DFT results

Within DFT-PBEsol, Pb2HfTiO6 (R3m) (remark: doubtful) is found to have a unit-cell parameter c of 14.12 Å and an average Hf-site bond length (6 nearest neighbors) of 2.086 Å.
Within DFT-PBE, WSiC2 (P63mc) ((10-10) plane strained biaxially by -1.2%) is found to have a unit-cell parameter c of 11.15 Å, a crystal density of 8.438 g/cm³, a nearest-neighbor distance averaged over all atoms of 1.929 Å, a shortest Si–neighbor distance in the first coordination shell of 1.873 Å, a maximum first-shell bond length around silicon of 1.941 Å and an out-of-plane strain normal to (10-10) of 0.895 %.
Sr2ZrRuO6 (I4/m) was studied in DFT-PBEsol (remark: doubtful), where its unit-cell parameter c equals 8.061 Å and its average Zr-site bond length (6 nearest neighbors) equals 2.060 Å.
InPO3 (R3m) (+0.75% uniaxial strain parallel to [11-20]) was studied in rev-vdW-DF2, where its unit-cell parameter c equals 6.789 Å, its crystal density equals 5.376 g/cm³, its nearest-neighbor distance averaged over all atoms equals 1.683 Å, its shortest P–neighbor distance in the first coordination shell equals 1.542 Å, its maximum first-shell bond length around phosphorus equals 1.543 Å and its average Poisson strain equals -0.163 %.
Within DFT-PBEsol, MnCoPt (I4mm) (+1.5% biaxial strain in the (100) plane) is found to have a unit-cell parameter c of 8.983 Å, a crystal density of 13.54 g/cm³, a nearest-neighbor distance averaged over all atoms of 2.469 Å, a shortest Pt–neighbor distance in the first coordination shell of 2.599 Å, a maximum first-shell bond length around platinum of 2.966 Å and an out-of-plane strain normal to (100) of -2.679 %.
Within DFT-PBEsol, HfO2 (P42/nmc) (-2.4% biaxial strain in the (100) plane) is found to have a unit-cell parameter c of 5.008 Å, a crystal density of 11.12 g/cm³, a nearest-neighbor distance averaged over all atoms of 2.058 Å, a shortest O–neighbor distance in the first coordination shell of 2.045 Å, a maximum first-shell bond length around oxygen of 2.085 Å and an out-of-plane strain normal to (100) of 1.956 %. Experiment gives unstrained HfO2 (phase not stated) a density of 10.108 g/cm³ (X-ray diffraction).
Within DFT-PBEsol, NiO (R-3m) (+2.4% biaxial strain in the (11-20) plane) is found to have a unit-cell parameter c of 7.260 Å, a crystal density of 6.938 g/cm³, a nearest-neighbor distance averaged over all atoms of 2.059 Å, a shortest Ni–neighbor distance in the first coordination shell of 2.059 Å, a maximum first-shell bond length around nickel of 2.109 Å and an out-of-plane strain normal to (11-20) of -2.498 %. Experimentally, unstrained NiO (R-3m) has a = 2.95, c = 7.212 Å (2 K, neutron powder diffraction). Experimentally, unstrained NiO (trigonal, R-3m) has a density of 6.79 g/cm³ (296 K, X-ray density).
Within DFT-PBE, NaCuO (I4/mmm) (+3% uniaxial strain parallel to [100]) is found to have a unit-cell parameter c of 4.723 Å, a crystal density of 3.578 g/cm³, a nearest-neighbor distance averaged over all atoms of 2.031 Å, a shortest O–neighbor distance in the first coordination shell of 1.855 Å, a maximum first-shell bond length around oxygen of 1.857 Å and an average Poisson strain of -0.877 %. Experiment gives unstrained NaCuO (I4/mmm) a = 8.861, c = 4.666 Å (diffraction).
Within DFT-PBE, MgZn2O3 (P63mc) (+2% biaxial strain in the (10-10) plane) is found to have a unit-cell parameter c of 16.05 Å, a crystal density of 4.471 g/cm³, a nearest-neighbor distance averaged over all atoms of 2.008 Å, a shortest Mg–neighbor distance in the first coordination shell of 1.991 Å, a maximum first-shell bond length around magnesium of 2.019 Å and an out-of-plane strain normal to (10-10) of -1.972 %.
TaNbMoP3 (R3) ((10-10) plane strained biaxially by -0.8%) was studied in DFT-PBEsol, where its unit-cell parameter c equals 9.717 Å, its crystal density equals 8.582 g/cm³, its nearest-neighbor distance averaged over all atoms equals 2.475 Å, its shortest Ta–neighbor distance in the first coordination shell equals 2.480 Å, its maximum first-shell bond length around tantalum equals 2.495 Å and its out-of-plane strain normal to (10-10) equals 0.768 %.
Within PBE+D3(BJ), Ti3MoS8 (P-6m2) (+2.4% uniaxial strain along [11-20]) is found to have a unit-cell parameter c of 23.41 Å, a crystal density of 3.768 g/cm³, a nearest-neighbor distance averaged over all atoms of 2.412 Å, a shortest S–neighbor distance in the first coordination shell of 2.407 Å, a maximum first-shell bond length around sulfur of 2.437 Å and an average Poisson strain of -0.567 %.
ErNi2Si2 (I4/mmm) ((100) plane strained biaxially by -1.5%) was studied in DFT-PBEsol, where its unit-cell parameter c equals 9.381 Å, its crystal density equals 7.956 g/cm³, its nearest-neighbor distance averaged over all atoms equals 2.401 Å, its shortest Ni–neighbor distance in the first coordination shell equals 2.251 Å, its maximum first-shell bond length around nickel equals 2.278 Å and its out-of-plane strain normal to (100) equals 1.261 %. In the lab, unstrained ErNi2Si2 (I4/mmm) shows a = 3.943, c = 9.543 Å (295 K, diffraction).
Within DFT-PBEsol, SiO2 (I41/amd) (+4.5% biaxial strain in the (100) plane) is found to have a unit-cell parameter c of 8.852 Å, a crystal density of 3.606 g/cm³, a nearest-neighbor distance averaged over all atoms of 1.764 Å, a shortest Si–neighbor distance in the first coordination shell of 1.763 Å, a maximum first-shell bond length around silicon of 1.869 Å and an out-of-plane strain normal to (100) of -2.370 %. When unstrained SiO2 (amorphous, fused quartz fiber) is measured, the density is 2.2 g/cm³.
HfGeTi2O8 (Pmm2) (-2% biaxial strain in the (001) plane) was studied in r²SCAN+rVV10 (remark: doubtful), where its unit-cell parameter c equals 11.87 Å.
Within DFT-PBE, Sb2SiO5 (Cmc21) is found to have a unit-cell parameter c of 5.403 Å, a crystal density of 5.171 g/cm³ and a nearest-neighbor distance averaged over all atoms of 1.831 Å.
InCu3O2 (R-3m) was studied in DFT-PBEsol (remark: doubtful), where its unit-cell parameter c equals 9.813 Å.
Within rev-vdW-DF2, PbGeBiAs (R3m) (+0.75% biaxial strain in the (10-10) plane) is found to have a unit-cell parameter c of 30.11 Å, a crystal density of 7.984 g/cm³, a nearest-neighbor distance averaged over all atoms of 2.684 Å, a shortest Ge–neighbor distance in the first coordination shell of 2.447 Å, a maximum first-shell bond length around germanium of 2.453 Å and an out-of-plane strain normal to (10-10) of -0.489 %.
Ba3SrTa2O9 (P63/mmc) ((10-10) plane strained biaxially by -2.4%) was studied in DFT (r2SCAN), where its unit-cell parameter c equals 15.51 Å, its crystal density equals 6.864 g/cm³, its nearest-neighbor distance averaged over all atoms equals 2.152 Å, its shortest Ba–neighbor distance in the first coordination shell equals 2.757 Å and its maximum first-shell bond length around barium equals 3.137 Å. Experimentally, unstrained Ba3SrTa2O9 (P63/mmc) has a = 6.079, c = 15.32 Å (diffraction).
Within DFT-PBE, NiAs-type PtSn (P63/mmc) (+1% uniaxial strain along [11-20]) is found to have a unit-cell parameter c of 5.507 Å, a crystal density of 12.46 g/cm³, a nearest-neighbor distance averaged over all atoms of 2.768 Å, a shortest Sn–neighbor distance in the first coordination shell of 2.782 Å, a maximum first-shell bond length around tin of 2.784 Å and an average Poisson strain of -0.409 %. Experimentally, unstrained PtSn (niggliite, P63/mmc) has a = 4.1, c = 5.432 Å. Experimentally, unstrained PtSn (niggliite, nickeline group, P63/mmc) has a density of 13.18 g/cm³.
Within DFT-PBE, TaTiC2 (R-3m) (-2.4% uniaxial strain parallel to [1-100]) is found to have a unit-cell parameter c of 15.34 Å, a crystal density of 9.914 g/cm³, a nearest-neighbor distance averaged over all atoms of 2.171 Å, a shortest Ti–neighbor distance in the first coordination shell of 2.164 Å, a maximum first-shell bond length around titanium of 2.193 Å and an average Poisson strain of 0.537 %.
Within DFT-PBEsol, Co3PdSi4 (R3) ((10-10) plane strained biaxially by +1%) is found to have a unit-cell parameter c of 7.953 Å, a crystal density of 7.145 g/cm³, a nearest-neighbor distance averaged over all atoms of 2.333 Å, a shortest Si–neighbor distance in the first coordination shell of 2.310 Å, a maximum first-shell bond length around silicon of 2.943 Å and an out-of-plane strain normal to (10-10) of -0.872 %.
Within DFT-PBE, SiGe (R-3m) (+1% uniaxial strain parallel to [11-20]) is found to have a unit-cell parameter c of 19.39 Å, a crystal density of 3.761 g/cm³, a nearest-neighbor distance averaged over all atoms of 2.398 Å, a shortest Ge–neighbor distance in the first coordination shell of 2.431 Å, a maximum first-shell bond length around germanium of 2.496 Å and an average Poisson strain of -0.194 %.
Within DFT-PBEsol, rutile VO2 (P42/mnm) (-1.6% biaxial strain in the (100) plane) is found to have a unit-cell parameter c of 2.762 Å, a crystal density of 4.827 g/cm³, a nearest-neighbor distance averaged over all atoms of 1.898 Å, a shortest O–neighbor distance in the first coordination shell of 1.898 Å, a maximum first-shell bond length around oxygen of 1.916 Å and an out-of-plane strain normal to (100) of 1.889 %. Experiment gives unstrained VO2 (rutile, P42/mnm) a = 4.55, c = 2.86 Å (high-temperature phase, above 68 C). Experiment gives unstrained VO2 (tetragonal, P42/mnm) a density of 4.65 g/cm³ (theoretical density).
Within DFT-PBE, Ag2TaNbO6 (R3) ((11-20) plane strained biaxially by +1%) is found to have a unit-cell parameter c of 14.12 Å, a crystal density of 7.691 g/cm³, a nearest-neighbor distance averaged over all atoms of 2.024 Å, a shortest O–neighbor distance in the first coordination shell of 1.904 Å, a maximum first-shell bond length around oxygen of 2.171 Å and an out-of-plane strain normal to (11-20) of -1.006 %.